DFT results

When GaAlBSb$_3$ [C222$_1$, no. 20] is calculated with MACE-MPA-0 (machine-learned potential), the bulk modulus B is 59 GPa.
We ran MACE-MPA-0 (machine-learned potential) on CdSnSTe [R3m] and found that its bulk modulus B is 33 GPa.
When Hf3CN2 [C2/m] is calculated with PET-MAD-S 1.6 (machine-learned potential), the bulk modulus B is 221 GPa.
When Cd$_4$Zn$_2$SeS$_5$ [P3m1, no. 156] is calculated with Stillinger-Weber (force field), the bulk modulus B is 72 GPa.
When cubic AgMnF₃ [#221] is calculated with MACE-MPA-0 (machine-learned potential) (remark: not the ground state), the bulk modulus B is 75 GPa.
We ran DFT-PBE on half-Heusler ScAuSn [F$\bar{4}$3m, no. 216] and found that its bulk modulus B is 90 GPa.
We ran DFT-PBE on B2 TiRu [Pm-3m] and found that its bulk modulus B is 215 GPa.
We ran SevenNet-0 (machine-learned potential) on HfWN$_2$ [P$\bar{6}$m2, no. 187] and found that its bulk modulus B is 476 GPa.
We ran RPBE on ScInO3 [R32] and found that its bulk modulus B is 147 GPa.
When Li$_2$HfCoP$_2$ [P$\bar{4}$m2, no. 115] is calculated with PET-OMat-S (machine-learned potential), the bulk modulus B is 61 GPa.
We ran revPBE on face-centered cubic Ag and found that its bulk modulus B is 82 GPa. In the lab, it shows a bulk modulus of 102 GPa (cubic, 298 K, adiabatic).
When ordered Cs$_{0.5}$Rb$_{0.5}$CaI$_3$ [P4/mmm, no. 123] is calculated with DFT-PBEsol, the bulk modulus B is 17 GPa.
We ran SevenNet-l3i5 (machine-learned potential) on LaYNb$_2$O$_8$ [C2, no. 5] and found that its bulk modulus B is 110 GPa.
When ordered Ba$_{0.5}$Ca$_{0.5}$HfO$_3$ [Pmm2, no. 25] is calculated with DFT-PBE, the bulk modulus B is 144 GPa.
We ran PET-OMat-S (machine-learned potential) on MnFeNi2 [I-4m2] and found that its bulk modulus B is 53 GPa.
We ran DFT-PBEsol on Sn$_3$N$_4$ [P31c, no. 159] and found that its bulk modulus B is 118 GPa. Measurements on Sn3N4 (Fd-3m) find a bulk modulus of 158 GPa (powder, high-pressure X-ray diffraction in argon).
When Fe$_2$Co$_3$Au$_3$ [Pmmm, no. 47] is calculated with EAM (force field), the bulk modulus B is 164 GPa.
We ran DFT-PBEsol on MnO$_2$ [Fd$\bar{3}$m, no. 227] (remark: not the ground state) and found that its bulk modulus B is 111 GPa. In the lab, MnO2 (pyrolusite, P42/mnm) shows a bulk modulus of 260 GPa (isothermal).
We ran PET-OMAD-S (machine-learned potential) on ordered MgS$_{0.25}$Se$_{0.5}$Te$_{0.25}$ [P3m1, no. 156] and found that its bulk modulus B is 45 GPa.
We ran MACE-MPA-0 (machine-learned potential) on FeCoPdNi [Pmmm] and found that its bulk modulus B is 181 GPa.
When H$_2$PbRu$_2$As$_2$O$_{10}$ [C2/m, no. 12] is calculated with PET-OMat-S (machine-learned potential) (remark: not the ground state), the bulk modulus B is 86 GPa.
We ran MACE-MPA-0 (machine-learned potential) on HfVO4 [Pmn21] and found that its bulk modulus B is 193 GPa.
We ran DFT-PBE on rock-salt HfC [Fm$\bar{3}$m, no. 225] and found that its bulk modulus B is 241 GPa. As measured, HfC (Fm-3m) has a bulk modulus of 241 GPa (298 K).
We ran Stillinger-Weber (force field) on Hg$_3$S$_2$Se [P3m1, no. 156] and found that its bulk modulus B is 62 GPa.
When MoB$_4$ [Immm, no. 71] is calculated with MACE-MPA-0 (machine-learned potential), the bulk modulus B is 273 GPa.
We ran DFT-PBEsol on TlAlBi$_2$ [P4/mmm, no. 123] and found that its bulk modulus B is 36 GPa.
We ran PET-OMAD-S (machine-learned potential) on BaHfInGe2 [Cmmm] and found that its bulk modulus B is 57 GPa.
We ran GFN1-xTB (tight binding) on ordered AlP$_{0.75}$As$_{0.25}$ [Cm, no. 8] and found that its bulk modulus B is 69 GPa.
When AgInPCl [P3m1, no. 156] is calculated with DFT-PBE, the bulk modulus B is 42 GPa.
We ran PET-MAD-S 1.6 (machine-learned potential) on CdHgS2 [Pmn21] (on the lattice of CdHgSe2) and found that its bulk modulus B is 29 GPa.
We ran DFT-PBEsol on L12 ScPd$_3$ [Pm$\bar{3}$m, no. 221] and found that its bulk modulus B is 169 GPa.
We ran AM05 on HfTaC$_2$ [P4/mmm, no. 123] and found that its bulk modulus B is 302 GPa.